Computed values

formula, space group, functional, remark, highest optical phonon frequency at Γ [cm-1], experiment
C₅H₅ClCuN₂O₃, "C2/c, #15", r2SCAN+rVV10, without LO-TO splitting, 3537, -
ordered Sr₀.₈Ca₀.₂Te, "I4/mmm, #139", r2SCAN+rVV10, without LO-TO splitting, 176, -
YZnSn₂, "P4/nmm, #129", DFT (r2SCAN), without LO-TO splitting, 182, -
CuMg₂TeO₆, "P1, #1", DFT (r2SCAN), without LO-TO splitting, 714, -
Na₂GdCl₅, "Pnma, #62", DFT (r2SCAN), without LO-TO splitting, 274, -
SrZn2AsN, Cmcm, DFT (r2SCAN), without LO-TO splitting, 731, -
InN, -, DFT (r2SCAN), without LO-TO splitting, 573, "InN (F-43m): highest zone-centre phonon = 457 cm⁻¹ (film, Raman scattering)"
NaLaNiWO₆, "P2₁/m, #11", r2SCAN+U, has imaginary modes; without LO-TO splitting, 877, -
Sc2CF2, R-3m, r2SCAN+rVV10, without LO-TO splitting, 684, -
GeO₂N, "Pm, #6", r2SCAN+rVV10, without LO-TO splitting, 2409, -
Cs₂LiCo(CN)₆, "Fm3̄m, #225", DFT (r2SCAN), has imaginary modes; without LO-TO splitting, 2224, -
RuTa₂O₇F, "Cmmm, #65", DFT (r2SCAN), without LO-TO splitting, 831, -
Bi₂Te₂S, "P2₁/m, #11", r2SCAN+rVV10, without LO-TO splitting, 240, -
SiS₂, "Pna2₁, #33", DFT (r2SCAN), without LO-TO splitting, 572, "SiS2 (bulk chain structure of edge-sharing tetrahedra, Ibam): highest zone-centre phonon = 630 cm⁻¹ (Raman)"
ordered Mg₀.₅Zn₀.₅Se, "Cm, #8", r2SCAN+rVV10, without LO-TO splitting, 309, -
MgSb₂Te₄, "R3̄m, #166", r2SCAN+rVV10, without LO-TO splitting, 221, -
Sc₃MgO, "Pm3̄m, #221", DFT (r2SCAN), without LO-TO splitting, 411, -
SrSe₂, "Pnma, #62", r2SCAN+rVV10, has imaginary modes; without LO-TO splitting, 205, -
Cu₂MgGeTe₄, "I4̄2m, #121", r2SCAN+rVV10, without LO-TO splitting, 267, -
HfGe(BO₃)₂, "R3̄, #148", DFT (r2SCAN), has imaginary modes; without LO-TO splitting, 1240, -
Na₃Sr(CO₃)(PO₄), "P2₁, #4", DFT (r2SCAN), without LO-TO splitting, 1479, -
MgCd2Se2S, Cmc21, r2SCAN+rVV10, without LO-TO splitting, 352, -
ilmenite-type CuVO₃, "R3̄, #148", DFT (r2SCAN), without LO-TO splitting, 711, -
La₂SiO₄Se, "Pbcm, #57", DFT (r2SCAN), without LO-TO splitting, 948, -
MgCo₂SbO₆, "R3, #146", r2SCAN+U, without LO-TO splitting, 684, -
MnSc₂TiO₆, "R3, #146", r2SCAN+U, without LO-TO splitting, 667, -
Rb₂BeF₄, "Pnma, #62", DFT (r2SCAN), without LO-TO splitting, 858, -
kaliochalcite (KCu₂H₃S₂O₁₀), -, DFT (r2SCAN), has imaginary modes; without LO-TO splitting, 3537, -
LiEuH3, Pm-3m, DFT (r2SCAN), without LO-TO splitting, 1155, -
BaVF₅, "C2/c, #15", r2SCAN+U, without LO-TO splitting, 568, -
Na₂Cd₃Br₈, "C2/m, #12", r2SCAN+rVV10, without LO-TO splitting, 182, -
Ag3SbSe4, Pmn21, r2SCAN+rVV10, without LO-TO splitting, 244, -